When AsLuNSc (P2/m, no. 10) (1 + 1 superlattice) is calculated with PET-OMat-S (machine-learned potential), the incompressibility is 118 GPa.
When AgRh2 (P-3m1, no. 164) is calculated with MACE-MPA-0 (machine-learned potential), the incompressibility is 168 GPa.
When FeNi5 (Cmmm, no. 65) is calculated with EAM (force field), the incompressibility is 167 GPa.
When NbRuCo (P63/mmc) is calculated with MACE-MPA-0 (machine-learned potential), the incompressibility is 264 GPa.
We ran PET-MAD-S 1.6 (machine-learned potential) on AgAuLi4Sb2 (P-4m2, no. 115) (1 + 1 superlattice) and found that its incompressibility is 52 GPa.
When Ag3InMg2 (P-3m1, no. 164) is calculated with MACE-MPA-0 (machine-learned potential), the incompressibility is 60 GPa.
We ran DFT-LDA on ordered In0.5Ga0.5P (P3m1, no. 156) (1 + 1 superlattice) and found that its incompressibility is 80 GPa.
When Cu6InSn (P-3m1, no. 164) (2 + 2 superlattice) is calculated with SevenNet-0 (machine-learned potential), the incompressibility is 108 GPa.
When CaGeNRh (P4/nmm, no. 129) is calculated with PET-OMat-S (machine-learned potential), the incompressibility is 104 GPa.
When VMoGe4 (Cmme) (2 + 2 superlattice) is calculated with GGA-PBEsol, the incompressibility is 164 GPa.
We ran r2SCAN meta-GGA on wurtzite AsIn and found that its incompressibility is 58 GPa. As measured, AsIn (F-43m) has a bulk modulus of 57.9 GPa (from measured elastic constants).
We ran PET-OMAD-S (machine-learned potential) on C3N6Y2 (C2/m, no. 12) and found that its incompressibility is 105 GPa.
When Au2Ba2GaSn (P21/c, no. 14) (2 + 2 superlattice) is calculated with PET-MAD-S 1.6 (machine-learned potential), the incompressibility is 38 GPa.
When ZrNbC (P-3m1) (2 + 2 superlattice) is calculated with PET-OMat-S (machine-learned potential), the incompressibility is 165 GPa.
When Cu2Ni2RhTi (P-4m2, no. 115) (2 + 2 superlattice) is calculated with GGA-PBEsol, the incompressibility is 211 GPa.
When As2Au3CsKRb (R-3m, no. 166) (2 + 2 superlattice) is calculated with PET-OMAD-S+D3(BJ) (machine-learned potential), the incompressibility is 32 GPa.
We ran GGA-PBEsol on ordered Zn0.5Cd0.5Se (R3m, no. 160) (2 + 2 superlattice) and found that its incompressibility is 57 GPa.
We ran HSE12 on CuPSr (P-6m2, no. 187) and found that its incompressibility is 68 GPa.
We ran MACE-MPA-0 (machine-learned potential) on NaAlTe2 (P-3m1) and found that its incompressibility is 32 GPa.
When CrGaRu2Zn (P4/mmm, no. 123) (1 + 1 superlattice) is calculated with MACE-MPA-0 (machine-learned potential), the incompressibility is 183 GPa.
When Fe3Hf4Ir (P4/mmm, no. 123) is calculated with GGA-PBEsol, the incompressibility is 192 GPa.
We ran SevenNet-l3i5 (machine-learned potential) on NbCuNi (Pma2) (2 + 2 superlattice) and found that its incompressibility is 163 GPa.
When CoCr3Ta2 (R-3m, no. 166) is calculated with MACE-MPA-0 (machine-learned potential), the incompressibility is 204 GPa.
When ordered Ba0.5Sr0.5CaAg (Amm2, no. 38) (1 + 1 superlattice) is calculated with MACE-MPA-0 (machine-learned potential), the incompressibility is 20 GPa.